RbLiMoO4 in P31c, #159, +0.5% biaxial strain in the (0001) plane by HSE06 → calculated electronic band gap 6.20 eV
Hf3Te2 in I4/mmm, #139, +0.75% uniaxial strain along [100] by r2SCAN+D3(BJ) → unit-cell parameter c 18.17 Å, theoretical density 10.64 g/cm^3, ⟨dNN⟩ 2.935 Å, d_min(Te–first shell) 2.914 Å, d_max from Te to its first coordination shell 3.020 Å, mean ε_trans -0.256 % [experimental value: unstrained Hf3Te2 (I4/mmm): a = 3.684, c = 17.901 Å (cell quoted from ICSD entry 75936)]